Computed values

- hexagonal Hf<sub>3</sub>Mo<sub>2</sub>Ir<sub>3</sub> intermetallic [P6<sub>3</sub>/mcm, #193]: PBE crystal density 15.29 g/cc, cohesive energy of the solid 7.32 eV per atom, electronic density of states at the Fermi level N(E<sub>F</sub>) 0.62 per eV per atom
- tetragonal LaRuP (lanthanum ruthenium phosphide) [P4/nmm, #129]: r2SCAN volume per atom 22.4 Å^3/atom
- tetragonal ZrCo<sub>2</sub>Si<sub>2</sub> (zirconium cobalt silicide) [I4/mmm, #139]: r2SCAN modulus of volume elasticity 200 GPa, shear modulus 125 GPa, Young's modulus E 310 GPa
- AgCo2SeCl3 [R-3m]: r2SCAN spin polarisation of the current along its most favourable direction 0.0 %, maximal altermagnetic spin-splitting energy 0.00 eV, mean altermagnetic spin-splitting energy ⟨ΔE⟩ 0.000 eV
- tetragonal Ta<sub>4</sub>ReSb<sub>4</sub> (tantalum rhenium antimonide) [I4/m, #87]: r2SCAN crystal density 11.95 g/cc, energy above the lowest-energy combination of other phases 136 meV/atom, cohesive energy of the solid 5.63 eV per atom, electronic density of states at the Fermi level N(E<sub>F</sub>) 0.66 per eV per atom
- tetragonal ordered Rb<sub>0.5</sub>K<sub>1.5</sub>O [P4<sub>2</sub>/mcm, #132]: DD-r2SCANH with spin-orbit coupling computed bandgap energy 4.47 eV
- orthorhombic Hf<sub>3</sub>Zr<sub>4</sub>Co<sub>2</sub>B<sub>10</sub> (hafnium zirconium cobalt boride) [Cmmm, #65], no spin: r2SCAN crystal density 8.67 g/cc, cohesive energy of the solid 6.82 eV per atom, electronic density of states at the Fermi level N(E<sub>F</sub>) 0.30 per eV per atom
- hexagonal Na3P [P63/mmc]: an optimally tuned hybrid computed bandgap energy 1.54 eV
- La4Fe3O12 [C2]: r2SCAN+U crystal density 5.79 g/cc
- triclinic AgAl<sub>3</sub>S<sub>5</sub> (silver aluminum sulfide) [P1, #1]: DD-r2SCANH with spin-orbit coupling computed bandgap energy 4.55 eV
- monoclinic ordered AuBr<sub>0.2</sub>Cl<sub>0.8</sub> [C2/m, #12]: r2SCAN+D4 computed bandgap energy 1.96 eV
- hexagonal Mn<sub>3</sub>FeSb<sub>4</sub> (manganese iron antimonide) [P6<sub>3</sub>/mmc, #194]: r2SCAN ΔE<sub>f</sub> -0.11 eV per atom
- CaPbBr4 [C2/m]: r2SCAN+rVV10 volume per atom 33.7 Å^3/atom
- orthorhombic PbMn<sub>2</sub>ThO<sub>6</sub> (lead manganese thorium oxide) [Pmc2<sub>1</sub>, #26]: r2SCAN+rVV10 volume per atom 12.0 Å^3/atom
- tetragonal MnIr<sub>3</sub>Si (manganese iridium silicide) [P4/nmm, #129]: PBE magnetic moment per atom 0.00 μB per atom
- MnP-type NiSi, compare: elements: LDA DFT-LDA atomic volume 11.51 Å^3/atom, LDA-calculated formation enthalpy ΔH<sub>f</sub> at 0 K -0.612 eV per atom [experiment: volume 12.15 Å³/atom (diffraction), formation enthalpy -20.6 kcal/mol, or -0.447 eV/atom (298 K)]
- cubic MnHfF<sub>6</sub> (manganese hafnium fluoride) [Fm-3m, #225]: r2SCAN+U ΔE<sub>f</sub> -3.67 eV per atom
- triclinic Lu<sub>3</sub>YAc<sub>4</sub>O<sub>12</sub> (lutetium yttrium actinium oxide) [P-1, #2]: DD-r2SCANH with spin-orbit coupling DD-r²SCANH direct–fundamental gap difference E<sub>g</sub>,dir − E<sub>g</sub> 0.00 eV
- YBi2O4Br [P4/mmm]: PBE ΔE<sub>f</sub> -1.98 eV per atom
- Hf2FeNi [Fm-3m]: r2SCAN magnetic moment per atom 0.36 μB per atom
- hexagonal KSnBi intermetallic [P6<sub>3</sub>mc, #186]: r2SCAN+rVV10 volume per atom 38.0 Å^3/atom
- monoclinic GaIBr<sub>2</sub> [C2/m, #12]: r2SCAN+D4 crystal density 3.88 g/cc, energy above the lowest-energy combination of other phases 8 meV/atom
- hexagonal MoN (molybdenum nitride) [P-6m2, #187]: r2SCAN shear modulus 186.8 GPa, Young's modulus E 480 GPa [experiment: MoN (P63mc): shear modulus 190 GPa (ultrasonic sound velocities)]
- tetragonal LiCaAlF<sub>6</sub> (lithium calcium aluminum fluoride) [P4<sub>2</sub>nm, #102]: HSE06 magnetic moment per atom 0.00 μB per atom